Formula & Symmetry & Functional & Computed band gap [eV] & expt. \\
\hline
Ag16Mg7SnO32 & I-4 & HSE06 & 0.0 & - \\
HgMg2Te3 & No. 119 & HSE06 & 1.8 & - \\
AlBi3O6 & No. 36 & r2SCAN & 3.0 & - \\
Sb3ScTe6 & No. 11 & G0W0 with spin-orbit coupling & 0.5 & - \\
Ag2GeS3 & Cmc21 & HSE06 & 1.6 & band gap = 1.98 eV (optical absorption edge) \\
SrCaGe & Pnma & r2SCAN & 0.7 & - \\
CaS4Sn3 & No. 8 & an optimally tuned hybrid with spin-orbit coupling & 1.5 & - \\
In2S2Se & No. 9 & DD-r2SCANH with spin-orbit coupling & 2.0 & - \\
Rb2Se4SnZn & No. 82 & HSE06 & 2.3 & - \\
AgZn2InTe4 & I-42m & HSEsol & 1.5 & - \\
HfNbO4 & No. 12 & G0W0 with spin-orbit coupling & 1.8 & - \\
BiPd2S2Sb & No. 4 & HSE06 with spin-orbit coupling & 0.0 & - \\